First-principles data

Al₁₃Ge₂P₁₀Sb₅ (No. 5), distant pair
functional: DFT (r2SCAN)
unit-cell edge length a: 12.71 angstrom
cell parameter along the b axis: 16.93 angstrom
unit-cell edge length c: 9.013 angstrom
minimum Ge–Ge separation: 5.018 angstrom

ZrAuIn₂ (No. 123)
functional: DFT (r2SCAN)
unit-cell edge length a: 4.405 angstrom
unit-cell edge length c: 4.246 angstrom
volumetric mass density: 10.44 g/cm3
average nearest-neighbor distance: 3.059 angstrom
mean bond length at the Zr site for 12-fold coordination: 3.078 angstrom

cubic antiperovskite Sr₃NBi, substitutional As impurity at the N site, on 1 of 7 sublattice sites
functional: DFT (r2SCAN)
unit-cell edge length a: 5.310 angstrom
average bond length at the dopant site (6 nearest neighbors): 2.880 angstrom
change in cell volume per atom: 5.065 %

SrCaTi2O6 (Pmc21), Br substituting for O (site 4 of 4), 1 in 24
functional: DFT (r2SCAN)
unit-cell edge length a: 7.730 angstrom
cell parameter along the b axis: 5.629 angstrom
unit-cell edge length c: 5.620 angstrom
average bond length at the dopant site (2 nearest neighbors): 2.464 angstrom
change in cell volume per atom: 5.223 %

Rb₂MnBr₄ (No. 139)
functional: DFT (r2SCAN)
unit-cell edge length a: 5.331 angstrom
unit-cell edge length c: 16.98 angstrom

Sr₅PtAg₂ (No. 2), substitutional Co impurity at the Pt site, on 1 of 4 sublattice sites
functional: DFT (r2SCAN)
unit-cell edge length a: 7.550 angstrom
cell parameter along the b axis: 8.408 angstrom
unit-cell edge length c: 9.901 angstrom
average bond length at the dopant site (6 nearest neighbors): 2.957 angstrom
change in cell volume per atom: -0.798 %

Al2AsSb (Cm), Bi substituting for Sb (site 1 of 3), 1 in 8
functional: DFT (r2SCAN)
unit-cell edge length a: 7.828 angstrom
cell parameter along the b axis: 25.22 angstrom
unit-cell edge length c: 3.896 angstrom
average bond length at the dopant site (6 nearest neighbors): 2.874 angstrom
change in cell volume per atom: 0.755 %

Sn₅Ge₉ (No. 8)
functional: DFT (r2SCAN)
unit-cell edge length a: 7.360 angstrom
cell parameter along the b axis: 4.249 angstrom
unit-cell edge length c: 24.40 angstrom

Si₄C₃Ge (No. 31)
functional: DFT (r2SCAN)
unit-cell edge length a: 3.218 angstrom
cell parameter along the b axis: 5.764 angstrom
unit-cell edge length c: 10.80 angstrom

Fe₃Al₂Si₃ (No. 2), substitutional Pd impurity at the Al site (13-fold site), on 1 of 8 sublattice sites
functional: DFT (r2SCAN)
unit-cell edge length a: 4.580 angstrom
cell parameter along the b axis: 6.278 angstrom
unit-cell edge length c: 7.408 angstrom
average bond length at the dopant site (13 nearest neighbors): 2.698 angstrom
change in cell volume per atom: 0.752 %

calcium titanium trioxide (No. 148), substitutional N impurity at the O site, on 1 of 24 sublattice sites
functional: hybrid DFT (HSE06)
unit-cell edge length a: 5.275 angstrom
unit-cell edge length c: 15.10 angstrom
⟨dNN⟩ at the dopant site: 1.977 angstrom
change in cell volume per atom: 0.682 %

Ag₃BiSe₄ (No. 31), substitutional Cl impurity at the Se site (site 1 of 3), on 1 of 16 sublattice sites
functional: DFT (r2SCAN)
unit-cell edge length a: 8.451 angstrom
cell parameter along the b axis: 7.587 angstrom
unit-cell edge length c: 7.056 angstrom
average bond length at the dopant site (4 nearest neighbors): 2.797 angstrom
change in cell volume per atom: -0.172 %

PtCu₆ (No. 166)
functional: DFT (r2SCAN)
unit-cell edge length a: 4.086 angstrom
unit-cell edge length c: 17.61 angstrom

LaAlSi₂ (No. 164)
functional: DFT (r2SCAN)
unit-cell edge length a: 4.171 angstrom
unit-cell edge length c: 11.54 angstrom
volumetric mass density: 4.242 g/cm3
average nearest-neighbor distance: 2.644 angstrom
shortest interatomic distance: 2.411 angstrom
lab value: a = 4.196, c = 11.437 Å (diffraction)

Sr₃FeN₃ (No. 176)
functional: DFT (r2SCAN)
unit-cell edge length a: 7.606 angstrom
unit-cell edge length c: 5.287 angstrom

Cd₄P₇Te (No. 1), intermediate defect pair
functional: DFT (r2SCAN)
unit-cell edge length a: 7.744 angstrom
cell parameter along the b axis: 7.568 angstrom
unit-cell edge length c: 10.30 angstrom
minimum Te–Te separation: 3.776 angstrom